First-principles data

Within PET-OMAD-S+D3(BJ) (machine-learned potential), wurtzite ZnTe (under uniaxial strain of +0.8% in the [0001] direction) is found to have a strain energy Es of 0.479 meV atom⁻¹ and a uniaxial tensile stress (negative in compression) of 0.711 GPa.
Within Stillinger-Weber (force field), zinc-blende ZnS (No. 216) (under uniaxial strain of +0.5% in the [111] direction) is found to have a volume of 19.8 Å³ per atom. Measurements on unstrained ZnS (F-43m) find a volume of 19.84 Å³/atom (diffraction).
BN (F-43m) (+3.6% uniaxial strain along [001]) was studied in PET-OMat-S (machine-learned potential), where its strain energy Es equals 16.00 meV atom⁻¹ and its uniaxial tensile stress (negative in compression) equals 24.70 GPa.
ScAlN2 (No. 160) was studied in PBEsol (remark: doubtful), where its me* equals 1.76 m_e.
Pt2Si (No. 139) (under biaxial strain of +3% in the (001) plane, other dimensions fixed) was studied in PBEsol, where its resistivity ρ at 300 K equals 5.9 micro-ohm cm. In experiments on Pt2Si (I4/mmm), the resistivity is 35.2 μΩ cm (film, 295 K, four-point probe).
zinc-blende CdS (F-43m) (+2% biaxial strain in the (111) plane) was studied in LDA, where its theoretical energy band gap equals 0.72 eV. Experimentally, unstrained CdS (sphalerite, F-43m) has a band gap of 2.42 eV (298 K).
rock-salt MgSe (No. 225) was studied in PBEsol, where its compression modulus equals 65 GPa. Experiment gives it a bulk modulus of 62.8 GPa (powder, energy-dispersive X-ray diffraction under pressure).
TiTaW2 (No. 35) was studied in PBEsol (remark: without LO-TO splitting), where its highest Γ-point phonon frequency equals 225 cm-1.